Calculated properties

r²SCAN gives hcp copper [P63/mmc] a resistivity times mean free path, ρλ (in the basal plane) of 6.609 10⁻¹⁶ Ω m² and a resistivity times mean free path, ρλ (along c) of 6.739 10⁻¹⁶ Ω m².
GGA-PBEsol gives chalcopyrite AgAlSe2 [I-42d] (-1% uniaxial strain along [100]) a theoretical band gap of 1.08 eV. In experiments on unstrained AgAlSe2 (I-42d), the band gap is 2.55 eV.
optB88-vdW predicts that NaInH4 [Cmcm] has an electron effective mass of 0.62 m_e.
vdW-DF3-opt1 predicts that Zn4S3Te [I-42m] has a volume of 21.3 Å³/atom.
r²SCAN predicts that ZnPtH6 [R-3] has a density of 6.476 g/cm³, a mean distance to the nearest neighbour of 1.659 Å, a lattice constant a of 4.510 Å, a lattice constant c of 11.64 Å and a mean distance from the Zn site to its 6 nearest neighbours of 1.810 Å.
r²SCAN predicts that zinc-blende cobalt mononitride (uniaxial strain ∥ [110]: -4.5%, transverse dimensions constant) has a mean distance to the nearest neighbour of 1.788 Å, a shortest distance from N to its first shell of neighbours of 1.788 Å and a longest distance from N to its first shell of neighbours of 1.809 Å.
r²SCAN predicts that thorianite (thorium(IV) oxide) has a lowest optical phonon at the zone centre (negative if imaginary) of 272.8 cm⁻¹, a mean lattice thermal conductivity at 300 K of 15.69 W/(m K) and a mean lattice thermal conductivity at 300 K with a single isotope of each element of 15.70 W/(m K). Experimentally, it has a thermal conductivity of 13 W/(m K) (300 K, density 9110 kg/m3).
HSE predicts that Al6BP7 [R3m] has a theoretical band gap of 1.82 eV.
GGA-PBEsol gives corundum-type diindium trisulfide (strained +4.5% in shear between [0001] and [1-100]) a lowest optical phonon at the zone centre (negative if imaginary) of 60.49 cm⁻¹.
GGA-PBEsol gives MgGeP2O8 [C2/m] an elastic Debye temperature of 652.3 K.
r²SCAN predicts that Ga4N3As [Pmm2] (remark: without LO-TO splitting) has a highest zone-center phonon of 606 cm-1.
PET-MAD-S 1.6 (machine-learned potential) predicts that La3HfSc2Ga6 [Cmmm] (remark: doubtful: the cell and its end members may not have kept one structure) has an energy of mixing from LaScGa2 and LaHfGa2 in the P4/mmm structure of 5.292 meV/atom.
r²SCAN predicts that Sc3InN4 [Pm-3m] (under 2.5 GPa pressure) has a lattice constant a of 4.535 Å, a density of 5.441 g/cm³, a mean distance to the nearest neighbour of 2.268 Å, a shortest distance from Sc to its first shell of neighbours of 2.268 Å, a longest distance from Sc to its first shell of neighbours of 2.268 Å and a change in volume of -1.205 %.
HSE12+SOC gives Ti6HfNb2In3 [Cmmm] ((001) plane strained biaxially by +2.4%, remaining dimensions unchanged) a theoretical band gap of 0.00 eV.
r²SCAN gives Al7P2As5 [R3m] a theoretical smallest direct gap of 2.664 eV.
revM11 gives BaHN [I4mm] a theoretical smallest direct gap of 7.786 eV.
HSE predicts that K2Li4BiAs [Pmm2] has a mean distance from As to its 6 nearest neighbours of 2.646 Å.
GGA-PBEsol predicts that LaPdAu2 [R3m] has a density of states within about 0.2 eV of the Fermi level of 0.449 states/eV per atom and a mean Fermi velocity of 4.988 10⁵ m/s.
PET-OMat-S (machine-learned potential) gives Al2B5N6P [R3m] a lowest optical phonon at the zone centre (negative if imaginary) of 112.3 cm⁻¹.
optPBE-vdW predicts that ScIrNiIn [F-43m] has a volume of 16.6 Å³/atom.
r²SCAN predicts that Mg5TiSn2 [C222] has a magnetic moment of 0.20 μB/atom.
GLLB-SC gives GeSi5 [P3m1] (under biaxial strain of -2.25% in the (0001) plane) a theoretical smallest direct gap of 1.979 eV.
r²SCAN+D4 predicts that Cd5HgTe6 [P3m1] has a theoretical band gap of 0.68 eV.
Tersoff (force field) predicts that SiC (carborundum) [Imm2] (under biaxial strain of -1.6% in the (100) plane) (remark: doubtful: it relaxed to a cell whose proportions differ from the given one's by over 8%) has a volume of 10.2 Å³/atom. Experimentally, unstrained SiC (R3m) has a volume of 10.33 Å³/atom (diffraction).
r²SCAN predicts that BaAu2SnTe4 [I222] has a volume of 35.6 Å³/atom.
HSE06+BSE predicts that In2Ti2O7 [C2/m] (-1% biaxial strain in the (001) plane) has a binding energy of the lowest direct exciton of 0.682 eV, an energy of the lowest bright exciton of 4.228 eV and a refractive index at 589 nm with excitons of 2.163.
SCAN predicts that BN [F-43m] (+1.2% uniaxial strain along [111]) has a volume of 5.9 Å³/atom. Experiment gives unstrained BN (F-43m) a volume of 5.91 Å³/atom (diffraction).
N12 predicts that In2Al4Sb3As3 [P3m1] has a theoretical band gap of 0.00 eV.
r²SCAN+D3(BJ) gives SrMgO2 [I41/amd] a theoretical band gap of 4.17 eV.
GGA-PBEsol gives Y3Au2 [Cmmm] (remark: without LO-TO splitting) a highest zone-center phonon of 164 cm-1.
rVV10 predicts that Ta2O5 (ditantalum pentoxide) [Pmmn] (in the unit cell of V2O5) has a lowest optical phonon at the zone centre (negative if imaginary) of 31.22 cm⁻¹.
HSE predicts that TaPtCuZn [F-43m] has a theoretical band gap of 0.00 eV.